{"formula": "(1 0 0)-oriented FeMoAs₂ surface", "sg": "Pmn2₁", "case": "8.4 Å thick film", "xc": "GGA-PBE", "mean distance to the nearest neighbour [Å]": 2.410, "distance between the film's outermost nuclei [Å]": 6.942, "shortest distance between two atoms [Å]": 2.317}
{"formula": "Y3Pt4", "sg": "R-3", "case": "Ag substituting for Pt (site 1 of 3), 1 in 16", "xc": "GGA-PBEsol", "substitution energy [eV]": 1.59}
{"formula": "PdSe", "sg": "P63/mmc", "xc": "MACE-MPA-0 (machine-learned potential)", "volume [Å³ per atom]": 19.1, "experiment": "PdSe (P42/mbc): volume 19.50 Å³/atom (153 K, diffraction)"}
{"formula": "ordered Cd₀.₅Zn₀.₅Te", "sg": "P4̄m2", "case": "neutral missing tellurium atom (v_Te), supercell size: 32 atoms, reference: pure elements", "xc": "MACE-MPA-0 (machine-learned potential)", "defect formation energy [eV]": 2.43}
{"formula": "WSTe", "sg": "P6₃mc", "case": "freestanding sheet, number of layers: 5", "xc": "optB88-vdW", "remark": "doubtful", "work function [eV]": 3.22}
{"formula": "SnBiSbS₄", "sg": "R3m", "case": "freestanding sheet, 1 layer thick", "xc": "rev-vdW-DF2", "remark": "doubtful", "ionization potential [eV]": 6.13}
{"formula": "Mo₂SSe₂Te", "sg": "P3m1", "case": "neutral molybdenum-on-selenium antisite defect (Mo_Se) (site 2 of 2), 24 atoms per supercell", "xc": "rev-vdW-DF2", "mean outward shift of the defect site's first shell of neighbours [Å]": -0.086, "largest shift of a host atom [Å]": 0.087}
{"formula": "MgCdSn₂O₆", "sg": "R3", "case": "bismuth atom occupying a tin lattice site (Bi_Sn) (site 1 of 2), 1 of 8 replaced", "xc": "GGA-PBE", "net spin moment of the cell [μB]": 0.926, "largest spin moment on one atom [μB]": 0.126}
{"formula": "YScN₂", "sg": "P4/nmm", "xc": "r²SCAN", "hole mass (harmonic mean over directions) [m_e]": 0.371}
{"formula": "Ga3Al3P2As4", "sg": "P3m1", "case": "Pb substituting for Ga (site 3 of 3), 1 in 9", "xc": "GGA-PBEsol", "remark": "doubtful", "net spin moment of the cell [μB]": 0.250, "largest spin moment on one atom [μB]": 0.030}
{"formula": "InGaAl4N6", "sg": "Pm", "xc": "GGA-PBE", "density [g/cm³]": 4.476, "mean distance to the nearest neighbour [Å]": 1.924, "lattice constant a [Å]": 5.553, "lattice constant b [Å]": 3.201, "lattice constant c [Å]": 7.859, "β of the conventional cell [°]": 90.10}
{"formula": "Hg₂ZnTe₃", "sg": "Cm", "xc": "GGA-PBE", "lattice constant a [Å]": 7.966, "lattice constant b [Å]": 13.78, "lattice constant c [Å]": 4.571}
{"formula": "L10 VIr", "case": "neutral missing iridium atom (Va_Ir), (001)-oriented, in-plane biaxial strain of +0.75%, supercell size 32 atoms", "xc": "GGA-PBEsol", "mean outward shift of the defect site's first shell of neighbours [Å]": -0.009, "largest shift of a host atom [Å]": 0.162}
{"formula": "AuAg9InSn", "sg": "P4mm", "case": "neutral Au-on-Ag antisite (next to 8 Ag, 2 Au and 2 Sn), 24-atom cell", "xc": "r²SCAN", "density of states within about 0.4 eV of the Fermi level [states/eV per atom]": 0.280}
{"formula": "Hf₂Zr₃VN₆", "sg": "C2", "case": "neutral missing zirconium atom (Va_Zr) (site 1 of 3), supercell size: 36 atoms, reference: pure elements", "xc": "r²SCAN", "remark": "doubtful: it includes the strain energy of another functional's geometry", "defect formation energy [eV]": 1.21}
{"formula": "(101̄0)-oriented Zr₂AlN MAX phase surface", "case": "14.0 Å thick film", "xc": "LDA", "work function [eV]": 4.01}
{"formula": "ordered SnS₁.₅Se₀.₅", "sg": "Cm", "case": "freestanding sheet, 1 layer thick", "xc": "rev-vdW-DF2", "remark": "doubtful", "electron affinity [eV]": 5.59}
{"formula": "Sr₂GaVO₆", "sg": "Fm3̄m", "case": "neutral missing vanadium atom (Va_V), 40 atoms per supercell", "xc": "LDA", "remark": "doubtful: the moment doesn't fit the electron count, so bands are partly filled on this k-mesh", "net spin moment of the cell [μB]": 4.321, "largest spin moment on one atom [μB]": 0.380}
{"formula": "(112̄0)-oriented FeSe surface", "sg": "P6₃/mmc", "case": "5.6 Å thick film", "xc": "GGA-PBEsol", "surface energy [J/m²]": 0.82}
{"formula": "Ca₂HfRuO₆", "sg": "I4/m", "xc": "GGA-PBEsol", "density of states within about 0.4 eV of the Fermi level [states/eV per atom]": 0.296, "spin polarisation near the Fermi level [%]": -69.63, "largest spin moment on one atom [μB]": 1.053}
{"formula": "delafossite CuAlO₂", "sg": "R3̄m", "xc": "HSE", "calculated widest gap near the Fermi level [eV]": 3.555, "calculated gap between filled and empty levels [eV]": 3.555}
{"formula": "ordered Ge₀.₅Si₀.₅O₂", "sg": "P4̄2₁m", "case": "aluminum atom occupying a germanium lattice site (Al_Ge), 1 of 4 replaced", "xc": "MACE-MPA-0 (machine-learned potential)", "substitution energy [eV]": -2.52}
{"formula": "(1 0 0)-oriented RuPdGe₂ surface", "sg": "P2₁", "case": "9.7 Å thick film", "xc": "r²SCAN", "calculated band gap [eV]": 0.00}
{"formula": "PbHgTe₂", "sg": "R3m", "case": "freestanding sheet, number of layers: 3", "xc": "HSE06@PBE", "remark": "doubtful", "ionization potential [eV]": 5.22}